Calculated properties

AlRe$_{2}$B$_{2}$ (Cmmm, orthorhombic), neutral missing B atom, 25-atom supercell, referenced to the pure elements
functional: GGA-PBEsol
defect formation energy: -0.8 eV

CoRh (R$\bar{3}$m, rhombohedral), substitutional Ag on the Rh site, 1 out of 16
functional: GGA-PBE
cell length a: 2.651 Å
cell length c: 12.77 Å
doped-site bond distance d$_{avg}$, averaged over the 12 nearest neighbours: 2.680 Å
relative variation of the volume per atom: 0.860 %

VZrHfN$_{3}$ (P3m1, trigonal)
functional: PET-OMat-S (machine-learned potential)
elastic tensor component C$_{44}$: 166.0 GPa
Poisson's ratio (Voigt–Reuss–Hill average): 0.263
speed of sound (longitudinal, polycrystalline): 6.665 km/s
v$_{t}$ (polycrystal): 3.780 km/s
θ$_{D}$ from elastic constants: 563.3 K

GaAlO3 (R32)
functional: TASK
calculated widest gap in the density of states around E$_{F}$: 6.018 eV
calculated E$_{LUMO}$ − E$_{HOMO}$: 6.018 eV
experiment: GaAlO3 (alloy, R-3c): band gap = 6.45 eV (film, XPS energy-loss onset)

ordered In$_{0.5}$Ga$_{0.5}$Sb (11$\bar{2}$0) surface (P3m1, trigonal), 9.1 Å thick layer
functional: HSE03
electron affinity χ: 3.7 eV

Zn$_{2}$MgS$_{3}$ (11$\bar{2}$0) surface (R3m, rhombohedral), 5.8 Å thick layer
functional: HSEsol
calculated band gap: 4.0 eV

ordered Hf$_{0.75}$Zr$_{0.25}$O$_{2}$ (Pmm2, orthorhombic), neutral missing Hf atom (site 1 of 2), 24-atom supercell, referenced to the pure elements
functional: SevenNet-0 (machine-learned potential)
defect formation energy: 15.6 eV

Ga$_{4}$CdAs$_{4}$S (11$\bar{2}$0) surface (R3m, rhombohedral), 4.0 Å thick layer
functional: GGA-PBEsol
electron affinity χ: 3.7 eV

HfZrBa$_{2}$O$_{6}$ (P4/mmm, tetragonal), neutral missing O atom (next to 2 Zr), 30-atom supercell, referenced to the pure elements
functional: rev-vdW-DF2
remark: doubtful: it includes the strain energy of another functional's geometry
defect formation energy: 7.0 eV

GaAlPSb (R3m)
functional: RPBE
remark: doubtful
DOS within ~0.4 eV of E$_{F}$: 0.044 states/eV per atom

ordered Sn$_{0.75}$Si$_{0.25}$ (110) surface (I$\bar{4}$2d, tetragonal), 8.4 Å thick layer
functional: GGA-PBEsol
average distance from each atom to its closest neighbor: 2.715 Å
film thickness measured between the outermost atomic centers: 6.580 Å
smallest interatomic separation: 2.666 Å

AlLaCaO$_{4}$ (I4mm, tetragonal), substitutional Ge on the Al site, 1 out of 5
functional: MACE-MPA-0 (machine-learned potential)
ΔE$_{sub}$: 4.5 eV